PBE predicts that HfNb2VO8 in Cmmm, #65 (uniaxial [001] strain of +1.6%) has a spin polarization near EF of 69.78 % and a max. atomic spin moment ms of 1.666 Bohr magnetons. PBE predicts that Ga2AlInAsBi3 in Cm, #8 (under uniaxial strain of +2% in the [010] direction, other dimensions fixed) (remark: doubtful) has a mean density of states in a window of roughly ±0.2 eV centred on EF of 0.070 states/eV per atom. r2SCAN predicts that niobium phosphide (NbP) in P-6m2, #187 has a mean density of states in a window of roughly ±0.2 eV centred on EF of 0.233 states/eV per atom and a mean Fermi velocity ⟨vF⟩ of 3.400 10⁵ m/s. PBEsol predicts that Pb2HfTiO6 in Pmm2, #25 has a calculated bandgap of 2.28 eV. PBE gives LiInO2 in I41/amd (-3.6% biaxial strain in the (001) plane) a calculated bandgap of 1.84 eV. As measured, unstrained LiInO2 (tetragonal, I41/amd) has a band gap of 4.0 eV (powder, UV-vis diffuse reflectance). PBE gives ScBAs2 in Cm, #8 (biaxially strained by +3% in the (001) plane) an a-axis lattice constant of 15.88 Å, a b-axis lattice constant of 3.550 Å, a lattice parameter c of 8.127 Å, a density ρ of 4.671 g/cm3, an avg. NN distance rNN of 2.256 Å and a shortest bond length from Sc to its first coordination sphere of 2.563 Å. r²SCAN+rVV10 gives ScInAlN3 in Cm, #8 (biaxially strained by -3.6% in the (001) plane) a calculated Eg (direct) of 2.231 eV. PBE predicts that In2GaAl2P5 in Cm, #8 has a shortest bond length from P to its first coordination sphere of 2.378 Å and a largest P–ligand distance in the first coordination shell of 2.576 Å.